Computed values

KNiCoF6 (C2) by r²SCAN+U → magnetic moment per atom 0.00 μB/atom
AlZn$_{2}$Sc$_{2}$ (Immm, no. 71) by DFT (r2SCAN) → magnetic moment per atom 0.00 μB/atom
spinel Cr$_{2}$FeS$_{4}$ by DFT (r2SCAN) → magnetic moment per atom 0.29 μB/atom; vs experiment: saturation moment per atom = 0.2686 μB (normal spinel, single crystal, 4.2 K, SQUID magnetometry)
Ca$_{4}$GeP (P4/mmm, no. 123) by DFT (r2SCAN) → magnetic moment per atom 0.00 μB/atom
Ba8RhPd2 (C2/m) by r²SCAN+rVV10 → magnetic moment per atom 0.00 μB/atom
Co$_{3}$Sr$_{5}$F$_{19}$ (Cc, no. 9) by r²SCAN+U → magnetic moment per atom 0.00 μB/atom
AgBa$_{2}$P$_{3}$ (Fmmm, no. 69) by r²SCAN+rVV10 → magnetic moment per atom 0.00 μB/atom
α-IrLi$_{2}$O$_{3}$ (C2/m, no. 12) by optB88-vdW → magnetic moment per atom 0.00 μB/atom
CrSrO$_{3}$ (I4/mcm, no. 140) by r²SCAN+U → magnetic moment per atom 0.00 μB/atom
VSr$_{2}$O$_{4}$ (C2/m, no. 12) by r²SCAN+U → magnetic moment per atom 0.00 μB/atom
BiLiKF₆ (P3̄1c, #163) by DFT (r2SCAN) → magnetic moment per atom 0.00 μB/atom
AmK$_{4}$F$_{10}$ (C2/m, no. 12) by DFT (r2SCAN) → magnetic moment per atom 0.00 μB/atom